Calculated properties

Formula & Space group & Case & Functional & Result & experimental value \\
\hline
tetragonal Mg$_3$BN$_3$ & #123 & under 16 GPa pressure & r2SCAN & lattice constant a 2.972 Å; lattice constant c 7.589 Å; density 3.115 g/cm³; mean distance to the nearest neighbour 1.709 Å; shortest distance from Mg to its first shell of neighbours 1.961 Å; longest distance from Mg to its first shell of neighbours 2.162 Å & Mg3BN3 (hexagonal, Mg3BN3(I), low-pressure phase, P63/mmc): density = 2.39 g/cm³ \\
MgZnO2 & Pmmn & +2% biaxial strain in the (100) plane & r2SCAN & lattice constant a 2.967 Å; lattice constant b 4.316 Å; lattice constant c 6.108 Å; density 5.166 g/cm³; mean distance to the nearest neighbour 2.116 Å; shortest distance from Mg to its first shell of neighbours 2.104 Å & - \\
RbIn4I5 & I4/m & - & HSE06 & lattice constant a 11.26 Å; lattice constant c 7.125 Å; density 4.335 g/cm³; mean distance to the nearest neighbour 3.490 Å; shortest distance from Rb to its first shell of neighbours 3.562 Å; longest distance from Rb to its first shell of neighbours 3.669 Å & - \\
NbRh3 & Pm-3m & - & r2SCAN & lattice constant a 3.866 Å; density 11.54 g/cm³; mean distance to the nearest neighbour 2.734 Å; mean distance from Rh to its 12 nearest neighbours 2.734 Å & a = 3.865 Å (L1_2) \\
stannite-type Cu$_2$CdSnTe$_4$ & - & - & r2SCAN & lattice constant a 6.256 Å; lattice constant c 12.37 Å; density 5.958 g/cm³; mean distance to the nearest neighbour 2.645 Å & a = 6.198, c = 12.256 Å (powder), density = 6.127 g/cm³ (stannite, 300 K, X-ray) \\
CoNi3Si8 & Pm-3m & - & r2SCAN & lattice constant a 5.351 Å; density 4.981 g/cm³; mean distance to the nearest neighbour 2.305 Å; shortest distance from Si to its first shell of neighbours 2.300 Å; longest distance from Si to its first shell of neighbours 2.323 Å & - \\
rhombohedral Ge$_5$S$_2$Se$_2$Te & #160 & - & r2SCAN & lattice constant a 3.910 Å; lattice constant c 53.41 Å; density 5.021 g/cm³; mean distance to the nearest neighbour 2.617 Å & - \\
Ga3SiCN3 & Pm & - & r2SCAN & lattice constant a 5.148 Å; lattice constant b 3.149 Å; lattice constant c 5.464 Å; density 5.462 g/cm³; mean distance to the nearest neighbour 1.872 Å; β of the conventional cell 90.34 ° & - \\